First-principles data

At the PBE0 level, Sc2InAlN4 [P3m1, #156] shows a calculated smallest direct gap of 3.525 eV.
At the r2SCAN meta-GGA level, Pb2SnTiO6 [Fm-3m, #225] shows a calculated smallest direct gap of 3.111 eV.
At the r²SCAN+rVV10 level, Y3AlN4 [P3m1, #156] shows a calculated smallest direct gap of 2.483 eV.
At the revPBE level, La2YLuO6 [P3m1] shows a calculated smallest direct gap of 3.579 eV.
As measured, YTaO4 (C2/c) has an optical gap of 5.0 eV (single crystal, absorption edge from Tauc plots of polarized transmittance). According to SCAN, M-YTaO4 [C2/c, #15] has a calculated smallest direct gap of 4.672 eV.
At the HSE06 hybrid DFT level, Ba2TiSnO6 [P4/mmm, #123] (+1.5% (001) biaxial strain) shows a calculated smallest direct gap of 3.816 eV.
At the DFT (PBE) level, Zn7S2Se5 [R3m] shows a calculated smallest direct gap of 1.191 eV.
According to HSE06@PBE, LuYAl2O6 [R32, #155] (under an applied pressure of 1.5 GPa) has a calculated smallest direct gap of 7.268 eV.
According to DFT-LDA, LiAuF6 [R-3] (-0.8% biaxial strain in the (0001) plane) has a calculated smallest direct gap of 2.082 eV.
When CuScO2 (3-layer polytype, R-3m) is measured, the optical gap is 3.88 eV (powder, UV-vis absorption spectra). At the r2SCAN meta-GGA level, CuScO2 [R3m] (remark: doubtful: the gap is so narrow that the bands may be crossed or inverted) shows a calculated smallest direct gap of 0.026 eV.
At the DFT-LDA level, WMoO6 [Amm2, #38] shows a calculated smallest direct gap of 0.952 eV.
According to LAK, diamond-cubic Ge [Fd-3m] has a calculated smallest direct gap of 0.180 eV.